Simulation summary

Formula & Symmetry & Case & Theory & Remark & Result & observed \\
\hline
Zn$_{4}$Rh$_{3}$Ru$_{3}$Cr$_{2}$ & Pmmm, No. 47 & - & MACE-MPA-0 (machine-learned potential) & - & E$_{form}$ -0.11 eV/atom & - \\
Mg2Si & Fm-3m & - & PET-MAD-S 1.6 (machine-learned potential) & without LO-TO splitting & maximum zone-center phonon frequency (no LO-TO splitting) 283 cm-1 & highest zone-centre phonon 266.9 cm⁻¹ (300 K, infrared-active TO mode) \\
Sn$_{2}$NbS$_{5}$Se & P3m1, No. 156 & uniaxial strain ε = -1.5% along [11$\bar{2}$0] & DFT (LDA) & - & density of states within about 0.2 eV of the Fermi energy 0.275 states/eV per atom & - \\
Hg$_{2}$Cu$_{4}$SiGeS$_{4}$Se$_{4}$ & P1, No. 1 & at 2 GPa & DFT-r2SCAN & - & mean atomic volume 20.6 Å3/atom & - \\
Al$_{5}$PdFe$_{4}$ & P4/mmm, No. 123 & - & MACE-MPA-0 (machine-learned potential) & - & softest optical mode frequency at q = 0 (negative if unstable) 87.51 cm-1 & - \\
In3GaPAs3 & Cm & +2% biaxial strain in the (001) plane, other dimensions held & DFT-PBEsol & - & strain energy E$_{s}$ 8.115 meV/atom; average of the two in-plane principal stresses (tension taken as positive) 2.584 GPa & - \\
ilmenite-type MgGeO$_{3}$ & R$\bar{3}$, No. 148 & uniaxial strain ε = -0.5% along [0001] & DFT-HSE06 & - & theoretical energy gap 6.03 eV & unstrained MgGeO3 (Pbca): optical gap 5.68 eV (polycrystal, 295 K, diffuse reflectance) \\
Y$_{2}$NdO$_{4}$Cl & P4/mmm, No. 123 & - & DFT-r2SCAN & doubtful: the cell isn't fully relaxed & maximum local spin moment 2.660 Bohr magnetons & - \\